crystal & space group & case & functional & remark & result & experiment \\
\hline
orthorhombic BiPO$_{4}$ & No. 63 & - & PBEsol & - & V/N 13 Å³/atom & BiPO4 (P21/m): volume 13.44 Å³/atom (diffraction) \\
NdAu2Si2 & I4/mmm & - & PBEsol & not the ground state & D(E) averaged from about 0.2 eV below to about 0.2 eV above E$_{F}$ 1.198 states/eV per atom; spin polarization near the Fermi level 76.35 %; highest spin magnetic moment among all atomic sites 3.065 μB & - \\
orthorhombic SrCuO$_{2}$ & - & (001) surface plane, 6.0 Å thick & PBE & - & surface energy σ 0.9 J/m2 & - \\
trigonal ordered CdSe$_{0.5}$Te$_{0.5}$ & No. 156 & - & PBE & - & calculated energy separation between the highest filled and lowest empty states 0.169 eV & - \\
tetragonal Na$_{4}$MgTe$_{2}$Cl$_{2}$ & No. 139 & (100) surface plane, 8.8 Å thick & PBE & - & E$_{vac}$ − E$_{CBM}$ 3.1 eV & - \\
CaPd2Si2 & I4/mmm & (100) surface, 6.2 Å film & PET-OMAD-S (machine-learned potential) & - & surface energy σ 1.2 J/m2 & - \\
SrBi3 & Pm-3m & - & PBEsol & - & V/N 31 Å³/atom & - \\
WGeSi & - & (100) film, about 8 Å thick, with Pt for the outermost Ge & PBE & - & work function 4.8 eV & - \\
KNaI2 & R-3m & - & HSEsol & - & calculated E$_{g}$ 4.7 eV & - \\
B1 NaBr & - & (001) surface plane, 11.9 Å thick & AM05 & - & calculated E$_{g}$ 4.5 eV & bulk NaBr (Fm-3m): band gap 7.7 eV (single crystal) \\
trigonal NiCu$_{2}$Al$_{3}$ & No. 164 & (10$\bar{1}$0) surface plane, 10.7 Å thick & PBE & doubtful: it includes the strain energy of another functional's geometry & surface energy σ 1.3 J/m2 & - \\
orthorhombic Sr$_{2}$Ba$_{2}$IrRhO$_{8}$ & No. 38 & - & SevenNet-0 (machine-learned potential) & - & maximum phonon frequency at Γ (simulation cell) 549.0 1/cm & - \\
triclinic Ga$_{2}$ScInO$_{6}$ & No. 1 & - & r2SCAN & - & electron band mass 0.32 m_0 & - \\
Nb$_{2}$AlC MAX phase & No. 194 & neutral Nb$_{\mathrm{i}}$, 32-atom host supercell, chemical potentials taken from the elemental phases & PBE & doubtful: it includes the strain energy of another functional's geometry & formation energy 3.7 eV & - \\
tetragonal GeSc$_{2}$Te$_{4}$ & No. 119 & - & PBE & - & cell length a 5.910 Å; length of lattice vector c 11.70 Å; crystal density 5.467 g/cc; average nearest-neighbour interatomic distance 2.910 Å; separation of the closest pair of atoms 2.883 Å & - \\
Se2S & C2 & - & PBE+D3(BJ) & doubtful: the cell and its end members may not have kept one structure & ΔH$_{mix}$ from the P3221 end members Se and S 22.21 meV atom⁻¹ & - \\
rhombohedral Sn$_{4}$As$_{3}$ & No. 166 & (10$\bar{1}$1) surface plane, 10.6 Å thick & r2SCAN & - & D(E) averaged from about 0.2 eV below to about 0.2 eV above E$_{F}$ 0.355 states/eV per atom & - \\
tetragonal KMnAs & No. 129 & neutral V$_{\mathrm{K}}$, supercell of 24 atoms & PBEsol & - & D(E) averaged from about 0.4 eV below to about 0.4 eV above E$_{F}$ 0.252 states/eV per atom; net spin magnetization integrated over the cell 0.001 μB; highest spin magnetic moment among all atomic sites 3.467 μB & - \\
monoclinic TaWAs$_{4}$ & No. 8 & neutral As$_{\mathrm{W}}$, 36-atom host supercell, chemical potentials taken from the elemental phases & PBE & - & formation energy 1.7 eV & - \\
monoclinic W$_{2}$MoCrN$_{4}$ & No. 8 & - & SevenNet-l3i5 (machine-learned potential) & - & bulk modulus K 321 GPa & - \\
tetragonal CuAl$_{2}$O$_{4}$ & No. 141 & Co$_{\mathrm{Cu}}$, site fraction 1/4 & PBEsol & - & D(E) averaged from about 0.4 eV below to about 0.4 eV above E$_{F}$ 0.441 states/eV per atom; spin polarization near the Fermi level -44.98 %; net spin magnetization integrated over the cell 4.946 μB; highest spin magnetic moment among all atomic sites 2.591 μB & - \\
tetragonal rutile SnO$_{2}$ & - & (100) surface plane, 4.8 Å thick & revPBE & doubtful: it includes the strain energy of another functional's geometry & surface energy σ 0.9 J/m2 & - \\
trigonal Ga$_{3}$AlN$_{2}$As$_{2}$ & No. 156 & Mg$_{\mathrm{Al}}$, site fraction 1/4 & PBE & - & D(E) averaged from about 0.4 eV below to about 0.4 eV above E$_{F}$ 0.164 states/eV per atom & - \\
NbSe2 & P63/mmc & sheet, 2 layers & PBE+D3(BJ) & - & cleavage energy E$_{cl}$ 0.7 J/m2 & - \\
rhombohedral Bi$_{2}$S$_{3}$ & No. 166 & sheet, 2-layer stack & LDA & - & E$_{vac}$ − E$_{CBM}$ 5.6 eV & - \\
triclinic Na$_{2}$Mn$_{3}$O$_{7}$ & No. 2 & - & LDA+U & - & highest spin magnetic moment among all atomic sites 2.969 μB & - \\
monoclinic GaAlO$_{3}$ & No. 8 & Pb$_{\mathrm{Ga}}$ (6-fold site), site fraction 1/6 & PBE & - & net spin magnetization integrated over the cell 0.958 μB; highest spin magnetic moment among all atomic sites 0.235 μB & - \\
antifluorite Na$_{2}$O & - & - & SevenNet-l3i5+D3(BJ) (machine-learned potential) & - & V/N 14 Å³/atom & volume 14.25 Å³/atom (diffraction) \\
monoclinic ordered InP$_{0.6}$Sb$_{0.4}$ & No. 8 & neutral V$_{\mathrm{Sb}}$ (site 2 of 2), 30-atom host supercell, chemical potentials taken from the elemental phases & MACE-MPA-0+D3(BJ) (machine-learned potential) & - & formation energy 1.2 eV & - \\
orthorhombic Cu4Zn2ZrGeS8 & Amm2 & - & PBEsol & - & hole conductivity effective mass (directional harmonic mean) 0.429 m_0; formation energy referenced to the I$\bar{4}$2m phases of Cu$_{2}$ZnZrS$_{4}$ and Cu$_{2}$ZnGeS$_{4}$ 4.965 meV atom⁻¹ & - \\
tetragonal Hf$_{2}$ZrTiO$_{8}$ & No. 121 & - & PBEsol & - & calculated max. energy gap near E$_{F}$ 3.398 eV; calculated energy separation between the highest filled and lowest empty states 3.398 eV & - \\
tetragonal Pt$_{2}$Si & No. 139 & neutral Pt$_{\mathrm{Si}}$, supercell size: 24 atoms, chemical potential limit: Pt-rich & PBEsol & - & formation energy 1.6 eV & - \\